Computed values

[DFT (LDA)] rhombohedral In2S3 (space group R-3m, No. 166), lattice parameters set to Sb2S3 values: calculated lowest direct band-gap energy E_dir = 0.803 eV [lab value: unstrained In2S3 (β, tetragonal, spinel type, I41/amd): smallest direct gap 2.03 eV]
[GW (G₀W₀@PBE)] SiGe (space group Pmm2): calculated lowest direct band-gap energy E_dir = 1.027 eV
[EAM (force field)] B11 TiCu, [100] axis strained uniaxially by -1.6%: strain-induced change in total energy = 0.182 meV/atom, stress along the uniaxial loading direction (positive for tension) = -0.300 GPa
[PET-OMat-S (machine-learned potential)] tetragonal GeSn5N8 (space group I-4, No. 82) (remark: without LO-TO splitting): highest phonon wavenumber at q = 0 (without LO–TO splitting) = 721 cm^-1
[DFT-PBEsol] trigonal YAlN2 (space group P3m1, No. 156), -1.6% (0001) biaxial strain: calculated band gap Eg = 1.99 eV
[DFT-r2SCAN] MnP-type CrP, -4.5% (100) biaxial strain: atomic volume = 11.4 Å³/atom [lab value: unstrained CrP (Pnma): volume 12.47 Å³/atom (diffraction)]
[DFT-PBEsol] Li4SnSiAs4 (space group Amm2), on the lattice of Li4SnSiP4: density of states within about 0.2 eV of the Fermi energy = 0.215 states/eV per atom
[DFT-PBEsol] cubic Ba (space group Im-3m, No. 229): atomic volume = 58.1 Å³/atom [lab value: volume 63.44 Å³/atom (300 K, diffraction)]
[PET-OMat-S (machine-learned potential)] rhombohedral KLiNb2O6 (space group R3m, No. 160), -0.8% (0001) biaxial strain: strain-induced change in total energy = 0.819 meV/atom, average in-plane stress (σxx + σyy)/2 (tensile > 0) = -0.964 GPa
[DFT (LDA)] PtIr7Ge7Si (space group Cm) (remark: doubtful: it includes the strain energy of another functional's geometry): ΔEf = -0.42 eV/atom
[DFT (LDA)] MnVO4 (space group Cmcm), +3% uniaxial strain along [100], other dimensions held (remark: doubtful): strain-induced change in total energy = 7.296 meV/atom
[DFT-PBE] monoclinic LiAgP2S6 (space group C2, No. 5): conduction-band effective mass = 2.27 m₀